Calculated properties

Task: estimate the mBJ result for rocksaline WMgN2 (-1% biaxial strain parallel to (0001)).
Answer: me* 0.68 m₀

Q: What does DFT-PBEsol give for Hf2WTaC4 [No. 12]?
A: The Debye characteristic temperature from elastic data is 574.7 K.

Q: What does hybrid DFT (HSE06) give for tetragonal NbYO4?
A: The calculated direct gap Eg,dir is 5.746 eV.
Experiment gives NbYO4 (monoclinic fergusonite, C2/c) a band gap of 4.56 eV (powder, 300 K, diffuse reflectance).

Q: What does DFT (r2SCAN) give for CrScNa2O4 [No. 10]?
A: The mean atomic volume is 10.9 A^3/atom.

Task: estimate the WC+SOC result for beta-CuPd.
Answer: calculated Eg 0.00 eV
Experimentally, CuPd (Pm-3m) has a band gap of 0 eV (metallic, no gap).

Q: What does DFT-PBEsol give for Cd5MgSe4Te2 [P3m1] (+1.6% uniaxial strain along [11-20])?
A: The strain energy per atom is 0.864 meV/atom and the uniaxial tensile stress (negative in compression) is 0.633 GPa.

Q: What does PET-OMAD-S (machine-learned potential) give for Nb2HfSi2C5 [No. 160]?
A: The mean atomic volume is 12.9 A^3/atom.

Q: What does HSE06+D3 give for C8H4As2 [P21/c] (at 4 GPa)?
A: The calculated Eg is 1.36 eV.